First-principles data

Formula, Symmetry, Case, expt., Functional, Remark, Result
dinickel boride (Ni2B), "I4/mcm, no. 140", +0.5% uniaxial strain parallel to [001], unstrained Ni2B (I4/mcm): volume = 8.82 Å³/atom (diffraction), GGA-PBEsol, -, average volume per atom 8.5 Å3/atom
ordered Mg0.5Hg0.5Te, "Pmn21, no. 31", +0.75% uniaxial strain parallel to [010], -, GGA-PBEsol, -, average volume per atom 34.0 Å3/atom
PbBaCl4, "P4/mmm, no. 123", -, -, DFT-LDA, -, average volume per atom 28.0 Å3/atom
SnNa2SeTe, "P21/m, no. 11", -, -, PET-OMat-S (machine-learned potential), -, frequency of the lowest Γ-point optical mode (negative values denote imaginary frequencies) 38.73 1/cm
ordered W0.75Mo0.25O3, "Pmmm, no. 47", -, -, MACE-MPA-0 (machine-learned potential), -, average volume per atom 14.4 Å3/atom
SnGe5Se5Te, "P2/m, no. 10", P = 3 GPa, -, GGA-PBEsol, -, average volume per atom 22.0 Å3/atom
BiPd2Y, "Pm-3m, no. 221", -, -, TPSS, doubtful: it includes the strain energy of another functional's geometry, E_f -0.65 eV atom⁻¹
PtVSe4, "C2/m, no. 12", -, -, r²SCAN+rVV10, doubtful: it includes the strain energy of another functional's geometry, E_f -0.58 eV atom⁻¹
In2TeS, Ima2, -1.2% biaxial strain in the (001) plane, -, rev-vdW-DF2, -, E_strain 1.442 meV/atom; average in-plane stress (tensile positive) -0.649 GPa
GaCr, "Pm-3m, no. 221", -, -, GGA-PBEsol, -, density ρ 7.408 g/cc; mean nearest-neighbor separation 2.607 Å; unit-cell parameter a 3.010 Å; average nearest-neighbor distance at the 8-coordinate Ga site 2.607 Å
PbLaAlS4, P21/m, -, -, HSE, -, calculated direct band gap 3.186 eV
Ga3IrCe, "I4mm, no. 107", -, -, HISS, -, calculated bandgap energy 0.00 eV
Ni2MgO5, "Cmcm, no. 63", "AFM, alternating (110) planes", -, GAM, doubtful: it includes the strain energy of another functional's geometry, energy with respect to the ferromagnetically initialized state -11.73 meV per Ni atom
CuNiRh4, "P3m1, no. 156", -, -, GGA-PBEsol, -, E_f 0.08 eV atom⁻¹
Li2TiCl6, P-31m, -, -, HSE06+BSE, -, binding energy E_b of the lowest-energy direct exciton 1.761 eV; optical gap (lowest bright exciton) 2.094 eV
V2ScB6, "P63/mmc, no. 194", -, -, HSEsol, doubtful: it includes the strain energy of another functional's geometry, energy relative to the P6/mmm ordering with 50% unlike pairs -8.504 meV/atom
Sn6Se5Te, "P-3m1, no. 164", -, -, HSE, doubtful: it includes the strain energy of another functional's geometry, E_f -0.37 eV atom⁻¹
ZnCd2SSe2, "Cmc21, no. 36", -, -, mBJ, -, calculated direct band gap 2.376 eV
PbSi5Ge6, P3m1, at 0.5 GPa, -, GGA-PBEsol, -, average volume per atom 22.5 Å3/atom
HfZr4C4As, I4/mmm, -, -, N12, -, E_f -0.71 eV atom⁻¹
ordered Co2Ge0.5Si0.5, "P4/mmm, no. 123", -, -, r²SCAN, -, net spin moment 0.43 μB/atom
LaZnSi2, P21/m, -, -, GGA-PBEsol, -, mean density of states in a window of roughly ±0.2 eV centred on E_F 0.359 states/eV per atom
CuNiRu, "Imm2, no. 44", "ε = +2.4% along [010], all other strain components zero", -, PET-OMAD-S (machine-learned potential), -, E_strain 5.617 meV/atom; uniaxial normal stress (compression negative) 6.183 GPa
AgCu2AsTe4, I-42m, -, -, PET-MAD-S 1.6 (machine-learned potential), -, average volume per atom 28.2 Å3/atom